Computed values

| Formula | Space group | Case | Theory | Remark | Result | observed |
|---|---|---|---|---|---|---|
| vacancy-ordered double perovskite cesium hafnium bromide | Fm-3m | input structure in space group I4/m | DFT (r2SCAN) | - | low-frequency dielectric constant 6.4 | - |
| tetragonal PdPb2 | I4/mcm | with the lattice vectors of PdIn2 | DFT (r2SCAN) | - | average DOS within approximately ±0.2 eV of the Fermi level 0.418 states/eV per atom | - |
| monoclinic ScIn2SbTe6 | Pm | - | r2SCAN+rVV10 | without LO-TO splitting | highest optical phonon frequency at Γ 220 cm^-1 | - |
| monoclinic Mg3CdSSeTe2 | Cm | 4 GPa | DFT (r2SCAN) | - | low-frequency dielectric constant 7.3 | - |
| W2Se3Te | P3m1 | +3% biaxial strain in the (0001) plane | M06-SX | - | calculated E_gap 0.79 eV | - |
| Si2Te | Cmcm | at 2 GPa | DFT (LDA) | - | V/N 23.4 Å³/atom | - |
| tetragonal CaAl2Se4 | I422 | - | DFT (r2SCAN) | doubtful | hole effective mass (harmonic mean over directions) 1.007 m_0 | - |
| monoclinic Ga3AlSbN3 | Pm | - | DFT (PBEsol) | - | lowest optical-branch frequency at the BZ center (negative for an imaginary mode) 80.18 cm^-1 | - |
| orthorhombic In3AlP3Sb | Pmm2 | (100) in-plane biaxial strain of +3%, no out-of-plane cell relaxation | DFT (PBEsol) | - | lowest optical-branch frequency at the BZ center (negative for an imaginary mode) 60.86 cm^-1 | - |
| Ta3W2 | R-3m | - | PET-OMat-S (machine-learned potential) | - | formation energy from the elements -0.09 eV per atom | - |
| hexagonal CsBeAs | P-6m2 | - | DFT (PBEsol) | doubtful | low-frequency dielectric constant 11.2 | - |
| rhombohedral GeSb2Se2Te2 | R-3m | -1% equibiaxial strain in (10-10) | PET-OMat-S (machine-learned potential) | - | V/N 27.2 Å³/atom | - |
| cubic ZrAgIn | F-43m | - | DFT (PBEsol) | - | formation energy from the elements -0.13 eV per atom | - |
| W4SiGe7 | Imm2 | - | DFT (r2SCAN) | - | mean bond length at the Ge site for 10-fold coordination 2.713 angstrom | - |
| cubic Laves phase NbCo2 | - | - | r2SCAN+SOC | - | V/N 12.4 Å³/atom | volume 12.95 Å³/atom (diffraction) |
| tetragonal MgScPt | I4mm | - | hybrid DFT (HSE06) | - | average DOS within approximately ±0.2 eV of the Fermi level 0.217 states/eV per atom; Fermi-surface average of vF 7.620 10⁵ m/s; polycrystalline shear modulus in the Voigt-Reuss-Hill approximation 43.07 GPa; E_Hill 110.8 GPa; elastic stiffness constant C11 138.5 GPa; elastic stiffness constant C12 91.39 GPa | - |
| cubic Ca2AuBi | Fm-3m | -0.75% equibiaxial strain in (001) | hybrid DFT (HSE06) | - | strain energy 1.047 meV/atom; mean in-plane normal stress in the tension-positive convention -0.819 GPa | - |
| hexagonal ordered GaSe0.75S0.25 | P6_3mc | - | rVV10 | - | hole effective mass (harmonic mean over directions) 0.183 m_0; polycrystalline shear modulus in the Voigt-Reuss-Hill approximation 17.83 GPa; E_Hill 45.15 GPa; elastic stiffness constant C11 89.45 GPa; elastic stiffness constant C12 24.54 GPa | - |
| rhombohedral ordered AlP0.75As0.25 | R3m | 8 GPa | hybrid DFT (HSE06) | - | calculated minimum direct energy gap 2.916 eV | - |
| Sc3N2 | R-3m | - | AM05 | - | average DOS within approximately ±0.2 eV of the Fermi level 0.601 states/eV per atom | - |
| trigonal Eu2O2S | P-3m1 | - | DFT (r2SCAN) | - | average DOS within approximately ±0.4 eV of the Fermi level 0.703 states/eV per atom; spin polarisation near the Fermi level 98.24 %; maximum local spin moment 6.101 Bohr magnetons | - |
| hexagonal Ni3Sn | P6_3/mmc | - | r2SCAN+SOC | - | average DOS within approximately ±0.2 eV of the Fermi level 0.566 states/eV per atom | - |
| tetragonal CaMgSi (calcium magnesium silicide) | P4/nmm | - | DFT (PBEsol) | without LO-TO splitting | highest optical phonon frequency at Γ 314 cm^-1 | - |
| CsAgC2 | P4/mmm | - | B3LYP+SOC | - | elastic stiffness constant C44 1.46 GPa; Hill-averaged Poisson ratio 0.294 | - |
| Sc3In3Al2N8 | P2/m | -3% uniaxial strain along [010] | DFT (PBEsol) | - | V/N 10.8 Å³/atom | - |
| rhombohedral Cd4SSeTe2 | R3m | +1% equibiaxial strain in (0001) | PET-MAD-S 1.6 (machine-learned potential) | - | V/N 31.3 Å³/atom | - |
| tetragonal Li2ZnPbO4 | I-42m | - | GW (G0W0@HSE06) | - | calculated E_gap 3.07 eV | - |
| tetragonal NbRh | P4/mmm | +0.8% equibiaxial strain in (100) | SevenNet-l3i5 (machine-learned potential) | - | strain energy 1.349 meV/atom; mean in-plane normal stress in the tension-positive convention 1.699 GPa | - |
| tetragonal NbAsP | P4/nmm | - | DFT (LDA) | - | V/N 15.5 Å³/atom | - |
| Rb2PbZnF6 | Fm-3m | at 2.5 GPa | vdW-DF | - | V/N 17.9 Å³/atom | - |
| monoclinic CaHfGeO5 | C2/c | +1% equibiaxial strain in (001) | DFT (PBEsol) | - | V/N 13.4 Å³/atom | - |
| triclinic CuHg2As2O8 | P-1 | - | B3LYP | - | calculated E_gap 3.50 eV | - |